Simulation summary

crystal	space group	system	method	volume [Å³/atom]	experimental value
CaZn5	P6/mmm, No. 191	-	optB88-vdW	16.9	-
TiAl2	P-3m1, No. 164	-	r2SCAN	16.4	TiAl2 (Cmmm): volume = 16.09 Å³/atom (diffraction)
zinc-blende ZnS	F-43m, No. 216	(001)-plane biaxial strain: -3%	Stillinger-Weber (force field)	19.4	unstrained ZnS (F-43m): volume = 19.09 Å³/atom (diffraction)
AlB2-type NbB2	P6/mmm	at 4 GPa	PET-OMAD-S (machine-learned potential)	9.0	-